First-principles data

cubic PbGe in F-43m | CHGNet 0.3.0 (machine-learned potential) | volume 34.1 Å³ per atom
orthorhombic Sn2AsBr in Amm2, ε_[100] = +3%, uniaxial | DFT (LDA) | volume 26.3 Å³ per atom
TaZn2 in Fd-3m, -0.5% uniaxial strain along [111] | r2SCAN+SOC | volume 14.5 Å³ per atom
Ga6As2PSb3 in P31m | DFT-PBE | volume 26.3 Å³ per atom
wurtzite InAs in P63mc | DFT-PBE | volume 29.6 Å³ per atom; vs observed: InAs (F-43m): volume 27.79 Å³/atom (diffraction)
orthorhombic Fe2PtNi in Pmmm | DFT-PBEsol | volume 12.1 Å³ per atom
KNi2Se2 in I4/mmm, +1.6% biaxial strain in the (001) plane | DFT-PBE | volume 20.8 Å³ per atom; vs observed: unstrained KNi2Se2 (I4/mmm): volume 20.49 Å³/atom (300 K, diffraction)
trigonal ordered Ga0.75Al0.25As0.25Sb0.75 in P3m1 | MACE-MPA-0 (machine-learned potential) | volume 28.4 Å³ per atom
monoclinic Al2PCl2Br in P2/m | r2SCAN+rVV10 | volume 26.3 Å³ per atom
W2MoSi6 in C2/m | MACE-MPA-0 (machine-learned potential) | volume 13.5 Å³ per atom
trigonal NbWCN in P3m1 | PET-OMAD-S (machine-learned potential) | volume 10.6 Å³ per atom
WMoS6 in P4/mmm, at 4 GPa | vdW-DF-C09 | volume 24.3 Å³ per atom
tetragonal FePt2Ni3 in P4/mmm, (001)-plane biaxial strain: +1% | DFT-PBEsol | volume 12.3 Å³ per atom
Nb (columbium) | DFT-r2SCAN | volume 18.3 Å³ per atom; vs observed: volume 17.98 Å³/atom (diffraction)
orthorhombic Cu5AuSn2 in Amm2, (010)-plane biaxial strain: +1% | DFT-PBEsol | volume 14.9 Å³ per atom
Ta5NbC6 in C2/m, +0.8% uniaxial strain along [100] | DFT-r2SCAN | volume 11.2 Å³ per atom
trigonal Zn4S3O in P3m1, (0001)-plane biaxial strain: +1% | PBE+D3(BJ) | volume 18.1 Å³ per atom
trigonal Ge11C in P3m1, (0001)-plane biaxial strain: -0.8% | DFT-r2SCAN | volume 20.8 Å³ per atom
hexagonal Hf5ZrN6 in P-6m2 | DFT-PBEsol | volume 11.5 Å³ per atom
Nb4As2O in P-6m2 | MS2 | volume 16.5 Å³ per atom
hexagonal KHgSb in P63mc | DFT-r2SCAN | volume 39.7 Å³ per atom
monoclinic TiRuCo2Si8 in P2/m, at 4 gigapascals | PET-OMat-S (machine-learned potential) | volume 13.9 Å³ per atom
trigonal ordered Sn0.25Ge0.75 in P-3m1, (0001)-plane biaxial strain: +1.6% | DFT-PBEsol | volume 26.3 Å³ per atom
trigonal ordered HgS0.5Se0.5 in P3m1, (0001)-plane biaxial strain: -2.25% | PET-OMat-S (machine-learned potential) | volume 28.1 Å³ per atom
hexagonal Mn6GaSn in P-6m2, ε_[0001] = -0.8%, uniaxial | MACE-MPA-0 (machine-learned potential) | volume 13.2 Å³ per atom
trigonal ordered Sc0.25Ga0.25Al0.5N in P3m1 | PET-MAD-S 1.6 (machine-learned potential) | volume 11.6 Å³ per atom
orthorhombic ordered Sn0.5Ge0.5S in Pmc21 | vdW-DF-C09 | volume 22.0 Å³ per atom
Co5Al2Cu in P3m1 | PET-OMat-S (machine-learned potential) | volume 11.8 Å³ per atom
hexagonal ordered W0.5Mo0.5S2 in P-6m2, at 4 gigapascals | GFN1-xTB (tight binding) | volume 16.3 Å³ per atom
trigonal ordered In0.5Ga0.25Al0.25P in P3m1, ordered, space group P3m1, 30% unlike pairs | PET-OMAD-S (machine-learned potential) | volume 22.8 Å³ per atom
orthorhombic WOS in Cmmm | optB86b-vdW | volume 14.4 Å³ per atom
Cu (copper), at 2.5 gigapascals | rSCAN | volume 11.4 Å³ per atom; vs observed: Cu (Fm-3m) at ambient pressure: volume 11.49 Å³/atom (180 K, diffraction)